First-principles data

* hexagonal close-packed Ar: HSE06+D3 lattice parameter along the a axis 3.916 Å, c 6.397 Å, calculated density 1.562 g/cm^3, ⟨d_NN⟩ 3.916 Å, shortest Ar–neighbor distance in the first coordination shell 3.916 Å, longest Ar–X distance (X = first-shell neighbor) 3.917 Å; vs observed: a = 3.76, c = 6.141 Å (β, hP2, below 83.8 K); Ar (fcc, Fm-3m): density 1.77 g/cm³
* ZnHg2PbTe4 (Pmm2): HSE06 heat of formation -0.33 eV atom⁻¹
* PbSi4C3Ge2 (Cm): r2SCAN lowest zone-centre optic mode frequency (negative when imaginary) 79.83 cm^-1
* Ca2Ag (I4/mmm): LDA heat of formation -0.22 eV atom⁻¹
* EuCa2Zn2 (Cmmm): HSE06 cell volume per atom 32.2 Å^3/atom
* Zn3SeTe2 (I-4m2): PET-MAD-S 1.6+D3(BJ) (machine-learned potential) cell volume per atom 26.0 Å^3/atom
* ZrTiSi4 (Amm2): LAK near-Fermi-level density of states (DOS, window half-width ≈ 0.2 eV) 0.212 states/eV per atom
* RuW4Ta2 (R-3m): PET-OMat-S (machine-learned potential) lowest zone-centre optic mode frequency (negative when imaginary) 124.1 cm^-1
* AlCdRbBr6 (P312): DD-RSH-CAM calculated bandgap energy 6.25 eV
* MoP2 (Cmc21), +6.75% shear strain between [001] and [010]: r²SCAN+D3(BJ)-ATM calculated bandgap energy 0.00 eV; vs observed: unstrained MoP2 (orthorhombic Cmc21): band gap 0 eV (metallic, no gap)
* TiSc2Se4 (Cmmm): HISS calculated bandgap energy 0.00 eV
* Ag6IrSc (Fm-3m): PET-MAD-S 1.6 (machine-learned potential) cell volume per atom 17.0 Å^3/atom
* CdMg2O3 (P-3m1), -1.6% biaxial strain in the (10-10) plane: revM11 calculated E_g (direct) 9.843 eV
* Zn2Pt2YSr (P-3m1): BEEF-vdW (remark: without LO-TO splitting) maximum zone-center phonon frequency (no LO-TO splitting) 181 cm^-1
* InLu3S (Pm-3m): PBEsol ħω_p (directional average) 3.358 eV, direction-averaged resistivity scaling figure of merit (ρ_0λ) 22.18 10⁻¹⁶ Ω m², ν_H 0.266, v_L (polycrystal) 3.847 km/s, aggregate shear-wave velocity V_S 2.171 km/s, Debye temperature Θ_D from the average sound velocity 248.7 K
* GaAlIn2Se6 (P1), at 2 GPa: r2SCAN cell volume per atom 26.1 Å^3/atom
* Ge13C (I-4m2): GFN1-xTB (tight binding) cell volume per atom 22.5 Å^3/atom
* NiYP2 (I-4m2): WC cell volume per atom 16.3 Å^3/atom
* La2O3 (R-3c): r2SCAN heat of formation -3.71 eV atom⁻¹; vs observed: La2O3 (hexagonal, P-3m1): formation enthalpy -428.7 kcal/mol, or -3.718 eV/atom (298.15 K)
* Al3Ga2P3As2 (Imm2): GFN1-xTB (tight binding) (remark: without LO-TO splitting) maximum zone-center phonon frequency (no LO-TO splitting) 406 cm^-1
* AgInSrSe3 (Cmcm), on the lattice of SrYAgSe3: r2SCAN ⟨d_NN⟩ 2.745 Å, mean In-site bond distance (CN = 6) 2.872 Å
* AuK2Cl4 (P4/mmm): MACE-MPA-0 (machine-learned potential) Voigt–Reuss–Hill shear modulus 6.78 GPa, VRH Young's modulus 17.45 GPa, C11 32.85 GPa, C12 5.53 GPa, C13 6.49 GPa, C33 21.96 GPa
* Mg2ZnO3 (Cmcm): PET-OMat-S (machine-learned potential) cell volume per atom 11.5 Å^3/atom
* MnCr2 (Cmcm), -1.6% biaxial strain in the (010) plane: PBEsol (remark: without LO-TO splitting) maximum zone-center phonon frequency (no LO-TO splitting) 342 cm^-1
* CaC2-type BaO2: r2SCAN lattice parameter along the a axis 3.809 Å, calculated density 5.651 g/cm^3, ⟨d_NN⟩ 1.889 Å, shortest O–neighbor distance in the first coordination shell 1.492 Å, longest O–X distance (X = first-shell neighbor) 1.492 Å; vs observed: a = 3.816, c = 6.851 Å (C11, tetragonal), density 5.43 g/cm³ (tetragonal)
* Li3PTeSe3 (Cm): PBEsol aggregate shear-wave velocity V_S 1.346 km/s, Debye temperature Θ_D from the average sound velocity 157.6 K
* Sc3GaN4 (R-3m): LDA calculated E_g (direct) 1.475 eV
* Mg2SeTe (R3m), -1.2% biaxial strain in the (0001) plane: v2-sregTM calculated bandgap energy 2.11 eV
* SbSeI (P63mc): PET-OMat-S+D3(BJ) (machine-learned potential) cell volume per atom 31.9 Å^3/atom; vs observed: SbSeI (Pnma): volume 31.15 Å³/atom (diffraction)
* NiZnScMg (F-43m): HSE06 lowest zone-centre optic mode frequency (negative when imaginary) 88.90 cm^-1
* TiK2TeO6 (Fm-3m): SevenNet-0 (machine-learned potential) cell volume per atom 12.4 Å^3/atom
* CoTa2P (Amm2): SCAN+rVV10 (remark: doubtful: it includes the strain energy of another functional's geometry) heat of formation -0.59 eV atom⁻¹